Computed values

Pb$_{4}$SnTe$_{5}$ [#139], (100) slab, 9.1 Å film; r2SCAN+rVV10; electron affinity (EA) 3.83 eV
Sr$_{2}$CdAs$_{2}$ [#36], neutral As-site vacancy (8-fold site), 30-atom cell; TASK; total spin magnetic moment of the cell 0.994 μ_B; maximum spin magnetic moment on a single atom 0.112 μ_B
Ir3Cu2 [R-3m], (10-11) surface, 4.6 Å film; BEEF-vdW; calculated band gap E$_{g}$ 0.00 eV
Pt$_{2}$CuZn [#166], (11-20) slab, 8.3 Å film; r²SCAN; ⟨d$_{NN}$⟩ 2.561 angstrom; separation of the film's two opposite outermost atomic planes 7.194 angstrom; shortest interatomic contact 2.501 angstrom
YSc2AlN4 [R-3m], neutral Al vacancy, 32-atom cell; r2SCAN+rVV10 (remark: doubtful: the moment doesn't fit the electron count, so bands are partly filled on this k-mesh); total spin magnetic moment of the cell 2.656 μ_B; maximum spin magnetic moment on a single atom 0.353 μ_B
YScAl$_{2}$O$_{6}$ [#31]; r2SCAN+D3(BJ)-ATM; heat of formation -3.64 eV/atom
MgVO$_{3}$ [#63], As atom occupying an O lattice site (4-fold site), 1 in 18; r²SCAN; total spin magnetic moment of the cell 5 μ_B; maximum spin magnetic moment on a single atom 0.789 μ_B
Y$_{2}$Sc$_{4}$Sn$_{3}$O$_{2}$ [#139]; MACE-MPA-0 (machine-learned potential); B$_{0}$ 82 GPa
Ca$_{2}$MgCu$_{2}$ [#164], Pb atom occupying a Mg lattice site, 1 in 6; PET-OMat-S (machine-learned potential); substitutional energy 0.18 eV
VPt$_{3}$S$_{3}$Se$_{5}$ [#8], two-dimensional structure, 1 layer; r2SCAN+D3(BJ) (remark: doubtful); ionisation energy 5.57 eV
HfTi$_{2}$VO$_{8}$ [#71], (010) slab, 9.8 Å film; HSE06 (remark: doubtful: the run may have ended in a false, metastable or unconverged electronic or spin state); work function φ 5.71 eV
Zr2N2O [I4/mmm], (100) surface, 10.0 Å film; PBEsol; electron affinity (EA) 2.72 eV
AuSn2Bi [R-3m], (11-20) surface, 8.5 Å film; r²SCAN; surface energy per unit area 0.47 J/m^2
AgIn2Po3At [P1], Te substituting for At, 1 in 4; LDA; calculated energy gap between occupied and unoccupied states 0.000 eV
ZrRhCuIn [#216]; r2SCAN+D3(BJ); average volume per atom 16.5 Å³/atom
Ba$_{3}$Zn$_{2}$NiO$_{6}$ [#5]; HSE06; calculated band gap E$_{g}$ 2.99 eV
Mg3Y3PtPd2 [P-62m]; WC (remark: doubtful: it includes the strain energy of another functional's geometry); heat of formation -0.76 eV/atom
MgC$_{2}$ [#136]; evGW0@r2SCAN; calculated maximum bandgap in the neighbourhood of the Fermi energy 4.728 eV; calculated energy gap between occupied and unoccupied states 4.728 eV
ordered Rb₀.₅K₁.₅AgSb [Pm], neutral K monovacancy (site 3 of 3), 32 atoms per supercell; HSE06 (remark: doubtful: the moment doesn't fit the electron count, so bands are partly filled on this k-mesh); calculated maximum bandgap in the neighbourhood of the Fermi energy 1.472 eV; calculated energy gap between occupied and unoccupied states 0.000 eV; total spin magnetic moment of the cell 0.752 μ_B; maximum spin magnetic moment on a single atom 0.302 μ_B
Ge$_{7}$SSe$_{2}$Te$_{4}$ [#8], neutral Ge-on-Te antisite (site 4 of 4), 42-atom cell, from the pure elements; rVV10 (remark: doubtful: it includes the strain energy of another functional's geometry); ΔE$_{f}$ 1.28 eV
ScHCl [#166], two-dimensional structure, 2 layers; rVV10; cleavage energy 0.32 J/m^2
Ba2YAuO6 [Fm-3m], neutral Y-on-Au antisite, 40-atom cell, from the pure elements; r2SCAN+rVV10; ΔE$_{f}$ -5.24 eV
TiNbWO$_{8}$ [#38], Ta atom occupying a Nb lattice site, 1 in 4; PBEsol (remark: doubtful: two programs disagree under PBEsol); substitutional energy -0.67 eV
WMoS$_{4}$ [#35], two-dimensional structure, 2 layers; PBEsol+DMFT; calculated band gap E$_{g}$ 1.28 eV; vs experiment: WMoS4 (alloy, P63/mmc): optical gap = 1.87 eV (1 layer, reflectance contrast at room temperature)